* α-HgS, +0.8% biaxial strain in the (11-20) plane: SCAN0 computed minimum direct band gap 3.231 eV [experiment: unstrained HgS (P3221): band gap 2.27 eV (roughly, an optical gap, at an unstated temperature)]